Simulation summary

GGA-PBEsol predicts that orthorhombic Y-Fe-Co compound YFeCo (No. 74) has a net magnetization of 0.9 μB per atom.
DFT-LDA gives 1T-PtSe2 (P-3m1) (+2.25% biaxial strain in the (0001) plane) a volume of 19 Å³/atom. Experimentally, unstrained PtSe2 (P-3m1) has a volume of 20.18 Å³/atom (diffraction).
r2SCAN+SOC gives cubic zirconium platinum boride (Zr2Pt6B) (No. 225) (in the unit cell of V2Pt6B) a D(E) averaged from about 0.2 eV below to about 0.2 eV above EF of 1.022 states/eV per atom.
SevenNet-0 (machine-learned potential) gives tetragonal YGeTaO6 (No. 102) an elastic constant C44 of 59.72 GPa, a Poisson's ratio from the Hill-averaged bulk and shear moduli of 0.308, a longitudinal wave velocity of the polycrystalline aggregate of 6.539 km s⁻¹, a transverse sound velocity vt of the polycrystalline aggregate of 3.446 km s⁻¹ and a θD from the mean sound velocity of 498.8 K.